Computed values

1. Ru2Al3 (I4/mmm), Zn substituting for Al (next to 9 Al and 5 Ru), 1 in 15: PBEsol a-axis length 3.068 Å, unit-cell parameter c 14.27 Å, mean distance between the dopant and its 14 nearest neighbours 2.763 Å, relative change in mean atomic volume -0.185 %
2. body-centered cubic Co: PBEsol a-axis length 2.762 Å, mass density 9.290 g/cm3, average nearest-neighbor distance ⟨d_NN⟩ 2.392 Å, average bond length from Co to its 8 closest atoms 2.392 Å [experimental value: a = 2.82 Å (bcc); Co (hcp, P63/mmc): density = 8.8 g/cm³ (298 K)]
3. Mo2GaC MAX phase (P63/mmc), B substituting for C, under -0.75% of biaxial strain in the (0001) plane (on the ordered crystal's own axes), 25% B: PBEsol a-axis length 3.013 Å, unit-cell parameter c 13.20 Å, mean distance between the dopant and its 6 nearest neighbours 2.138 Å, relative change in mean atomic volume 0.177 %
4. CaCu5-type LaCu5: r2SCAN a-axis length 5.146 Å, unit-cell parameter c 4.075 Å [experimental value: a = 5.17, c = 4.12 Å (Zn5Ca type)]
5. Li2SiO3 (Cmc21), Zn substituting for Li, 1 in 12: r2SCAN a-axis length 9.429 Å, lattice parameter b 5.432 Å, unit-cell parameter c 4.728 Å, mean distance between the dopant and its 4 nearest neighbours 2.178 Å, relative change in mean atomic volume 3.493 %
6. ordered Sn0.25Si0.25Ge0.5 (P3m1), As substituting for Ge (next to 1 Ge and 3 Sn), 1 in 18: PBEsol a-axis length 4.110 Å, unit-cell parameter c 6.804 Å, mean distance between the dopant and its 4 nearest neighbours 2.599 Å, relative change in mean atomic volume 0.221 %
7. alpha-SnS: PBE a-axis length 11.41 Å, lattice parameter b 4.015 Å, unit-cell parameter c 4.443 Å, mass density 4.918 g/cm3, average nearest-neighbor distance ⟨d_NN⟩ 2.654 Å, shortest interatomic distance 2.654 Å [experimental value: a = 11.19, b = 3.98, c = 4.33 Å (295 K, synchrotron powder XRD, on the paper's own axes), density = 5.22 g/cm³ (orthorhombic, 298 K)]
8. SrH2, (111) film, about 10 Å thick: PBE a-axis length 4.151 Å, out-of-plane distance between the outermost atoms 8.407 Å
9. TiAl3O6 (R3): PBEsol a-axis length 4.874 Å, unit-cell parameter c 13.22 Å, mass density 4.117 g/cm3, average nearest-neighbor distance ⟨d_NN⟩ 1.880 Å, average bond length from Al to its 6 closest atoms 1.928 Å
10. M'-YTaO4 (P2/c): PBEsol a-axis length 5.105 Å, lattice parameter b 5.422 Å, unit-cell parameter c 5.287 Å, mass density 7.630 g/cm3, average nearest-neighbor distance ⟨d_NN⟩ 1.978 Å, conventional-cell β 96.73 ° [experimental value: a = 5.108 Å (powder XRD, on the paper's own axes); YTaO4 (M' monoclinic, P2/c): density = 7.55 g/cm³ (lightly doped phosphor)]
11. ordered CdS0.75Se0.25 (P3m1): r2SCAN a-axis length 4.206 Å, unit-cell parameter c 13.69 Å
12. FeIn2S4 (I41/amd), N substituting for S, 1 in 16: PBEsol a-axis length 7.345 Å, unit-cell parameter c 10.41 Å, mean nearest-neighbor distance d_NN of the dopant site 1.928 Å, relative change in mean atomic volume -2.932 %